First-principles data

orthorhombic NiPdSi₂ (No. 31), +3% strain applied along the [001] axis / DFT-PBE / mean atomic volume: 13.9 Å³ per atom
orthorhombic Ti₂SnO₆ (No. 21) / DFT-r2SCAN (remark: doubtful: it includes the strain energy of another functional's geometry) / formation energy: -2.61 eV/atom
trigonal ordered Si₀.₅Ge₀.₅ (No. 156) / DFT-PBEsol / mean atomic volume: 21.3 Å³ per atom
tetragonal ordered Sc₀.₅Ga₀.₅N (No. 123), in the ScInN₂ lattice / DFT-PBEsol / lowest zone-centre optic mode frequency (negative when imaginary): -163.9 cm⁻¹
tetragonal Mn₆NdEu₂Si₆ (No. 139) / PBE+U / mean atomic volume: 16.9 Å³ per atom
tetragonal AgO (No. 131), under biaxial strain of +0.75% in the (001) plane / DFT (LDA) / mean atomic volume: 13.9 Å³ per atom; vs observed: unstrained AgO (C2/c): volume 13.33 Å³/atom (diffraction)
tetragonal NbCrF₆ (No. 139), under biaxial strain of +1.5% in the (001) plane / DFT-PBE / maximum local spin moment: 3.651 Bohr magnetons / strain energy per atom: 4.700 meV atom⁻¹ / average in-plane normal stress (+ tensile, − compressive): 3.179 GPa
rhombohedral HfCrCN (No. 160) / SevenNet-l3i5 (machine-learned potential) (remark: not the ground state) / lowest zone-centre optic mode frequency (negative when imaginary): 118.7 cm⁻¹